Simulation summary

GGA-PBEsol predicts that Al3PAs2 [Imm2, no. 44] ((001)-plane biaxial strain: +1.5%) (remark: without LO-TO splitting) has a top zone-centre optical mode of 410 cm⁻¹.

PET-OMat-S (machine-learned potential) gives HgIn4Sb4S [R3m, no. 160] a volume per atom of 34.9 A^3/atom.

PET-OMat-S (machine-learned potential) predicts that FeSi2 [P4/mmm] (+2% uniaxial strain along [001], other dimensions held) has a lowest zone-centre optic mode frequency (negative when imaginary) of 207.9 cm⁻¹.

HSEsol gives intermetallic NiCuAl2 [I-4m2, no. 119] a calculated Eg of 0.00 eV.

HSE predicts that HfGe2Si3N8 [R-3m, no. 166] has a calculated smallest direct gap of 2.353 eV.

LDA predicts that K2TeBr4 [I4/mmm, no. 139] has a lowest zone-centre optic mode frequency (negative when imaginary) of 37.22 cm⁻¹, a ⟨ε∞⟩ of 4.159, a directionally averaged long-wavelength refractive index of 2.039 and a birefringence Δn (ne − no) of -0.459.

r²SCAN predicts that Ga3Al2BAs6 [P3m1, no. 156] ((0001)-plane biaxial strain: +0.8%) has a lowest zone-centre optic mode frequency (negative when imaginary) of 43.79 cm⁻¹.

HSE predicts that cubic Laves phase LaRu2 has a lowest zone-centre optic mode frequency (negative when imaginary) of -62.96 cm⁻¹.

GGA-PBEsol gives TaV2N3 (tantalum vanadium nitride) [P4/mmm, no. 123] a calculated Eg of 0.00 eV.

rev-vdW-DF2 predicts that SnZnS2 (tin zinc sulfide) [R3m, no. 160] has an electron band mass of 0.47 mₑ.

HSE predicts that RbKBaSnI6 [R3, no. 146] has an aggregate shear-wave velocity VS of 1.062 km/s and an elastic-constant Debye temperature TD of 96.14 K.

r2SCAN+SOC predicts that Ti2Pt2InSb (titanium platinum indium antimonide) [I-42d, no. 122] has a formation energy of -0.89 eV/atom.

r2SCAN+SOC predicts that InGaN2 (indium gallium nitride) [R3m, no. 160] (remark: doubtful: it includes the strain energy of another functional's geometry) has a formation energy of -0.28 eV/atom.

HSEsol gives intermetallic MgPd2In3 [P6/mmm, no. 191] a calculated Eg of 0.00 eV.

r²SCAN gives YAuAgMg [F-43m] (remark: doubtful: two programs disagree under PBEsol) an electron-phonon coupling strength λ of 0.603.

DSH gives AlAg2InO4 [P-3m1] (on the lattice of ScAg2InO4) a calculated smallest direct gap of 3.627 eV.

SevenNet-l3i5 (machine-learned potential) predicts that intermetallic CaSc2Pd3 [P4/mmm, no. 123] has a G_VRH of 20.33 GPa, a Young's modulus (Voigt–Reuss–Hill average) of 56.37 GPa, a C11 of 107.9 GPa, a C12 of 69.30 GPa, a C13 of 65.53 GPa and a C33 of 128.6 GPa.

PET-OMat-S (machine-learned potential) predicts that PrIrSi (praseodymium iridium silicide) [P4/nmm, no. 129] (remark: without LO-TO splitting) has a top zone-centre optical mode of 345 cm⁻¹.

r²SCAN predicts that LaNbS4 (lanthanum niobium sulfide) [I41/a, no. 88] (remark: without LO-TO splitting) has a top zone-centre optical mode of 423 cm⁻¹.

GGA-PBEsol predicts that CdHfAs2 (cadmium hafnium arsenide) [R-3m, no. 166] has a formation energy of -0.39 eV/atom.

LDA predicts that intermetallic Ag3AuInSn [P3m1, no. 156] (remark: doubtful: it includes the strain energy of another functional's geometry) has a formation energy of 0.03 eV/atom.

GGA-PBEsol predicts that Al5P4As [Imm2, no. 44] has a formation energy of -0.55 eV/atom.

GGA-PBEsol predicts that SrCa3N2F2 [R-3m] has a G_VRH of 45.22 GPa, a Young's modulus (Voigt–Reuss–Hill average) of 111.7 GPa, a highest phonon frequency at q = 0 for the cell used in the calculation of 502.6 cm⁻¹, an excess enthalpy over a mechanical mixture of Fd-3m Sr2NF and Fd-3m Ca2NF of 21.03 meV atom⁻¹, a polycrystalline Poisson's ratio ν (Hill average) of 0.235 and a longitudinal acoustic velocity (polycrystalline average) of 6.070 km/s.

Measurements on FePd3 (Cu3Au type, Pm-3m) find a saturation moment per atom of 1.1 μB (polycrystal, atomically ordered, extrapolated to 0 K, magnetisation). GGA-PBEsol predicts that intermetallic FePd3 [R-3m, no. 166] has a net spin moment of 1.05 Bohr magnetons per atom.

r2SCAN+D3(BJ) predicts that InAlS3 (indium aluminum sulfide) [R3m, no. 160] ((0001)-plane biaxial strain: +2.25%) has a strain energy of 9.553 meV atom⁻¹ and an average in-plane stress (tensile positive) of 3.087 GPa.

LDA gives Ca3CoO6 (calcium cobalt oxide) [C2/m, no. 12] a net spin moment of 0.30 Bohr magnetons per atom.

GGA-PBEsol gives L11 PtPd a formation energy of -0.04 eV/atom.

PET-OMat-S (machine-learned potential) gives MgPt5P (magnesium platinum phosphide) [P4/mmm, no. 123] a volume per atom of 15.6 A^3/atom.

BEEF-vdW gives B20 RuGe [P213] (+2% uniaxial strain along [111], other dimensions held) (remark: without LO-TO splitting) a top zone-centre optical mode of 282 cm⁻¹.

GFN1-xTB (tight binding) predicts that SnGe [R-3m] (+1% biaxial strain in the (0001) plane) has a strain energy of 1.469 meV atom⁻¹ and an average in-plane stress (tensile positive) of 0.741 GPa.

r²SCAN predicts that SrTlB2O6 [R-3, no. 148] has a volume per atom of 13.0 A^3/atom.

Experiment gives InTe (Fm-3m) a volume of 29.22 Å³/atom (diffraction). HSE06+D3(BJ) gives InTe (indium telluride) [R3m, no. 160] a volume per atom of 33.6 A^3/atom.